Computed values

compound  space group  system  functional  calculated band gap [eV]  observed
Fe1 Mg1 O4  #30  -  HSE  1.05  -
Br6 Ca1 Cd1 Cs2  #225  -  Hartree-Fock  11.16  -
NaC  Immm  -  HSE  4.81  -
Pt1 Se1 Sr2  #123  on the lattice of Ba2PtSe  PBEsol+SOC  0.65  -
Al1 C2 Ge1 Nb4  #187  -  rSCAN  0.00  -
BeO  P42/mnm  -  GGA-PBEsol  7.18  BeO (wurtzite, P63mc): band gap 10.6 eV
La1 Ni1 Pd1 Ti2  #107  -  HSE  0.00  -
Ag1 Al1 Ga1 K1 S4  #82  -  DD-RSH-CAM  3.10  -
Fe1 Ge2  #140  +2.4% biaxial strain in the (110) plane, other dimensions held  HSEsol  0.00  unstrained Fe1 Ge2 (I4/mcm): band gap 0 eV (metallic, no gap)
B1 Cd1 Mg2 N3  #194  on the lattice of Mg2ZnBN3  GGA-PBEsol  0.00  -
Ta2WMoN4  P3m1  -  LDA  0.00  -
Ag1 Cl3 Li2  #71  -  r²SCAN+SOC  3.12  -
monoclinic Ga2S3  -  -1.5% uniaxial strain along [010], other dimensions held  LDA  1.55  unstrained Ga2S3 (monoclinic, Cc): band gap 3.05 eV (single crystal, 300 K, thermoreflectance)
VB  I41/amd  -  HSE  0.00  VB (Cmcm): band gap 0 eV (metallic, no gap)
Cd1 Mg2 S2 Se4 Zn3  #1  -3% biaxial strain in the (100) plane  r²SCAN+SOC  2.24  -
Si3 Sn1  #156  -  HSE  0.49  -
akimotoite (MgSiO3)  #148  -  HSE  8.14  MgSiO3 (enstatite, Pbca): band gap 8.8 eV (300 K, normal-incidence specular reflectance)
Nb2AuB2  Cmmm  -  HISS  0.00  -
beta-CuAlO2  -  -  LDA  0.22  -
Rb2PoCl6  I4/m  -  r²SCAN  3.65  -
ZnSeF  C2  -  HISS  2.94  -
Br4 Cs2 I2 Th1  #12  -  HSE  4.73  -
Ac1 K1 Pb2 Se4  #139  -  M11  5.92  -
Cd2 Mg1 Te5 Zn2  #160  -  r²SCAN0  2.83  -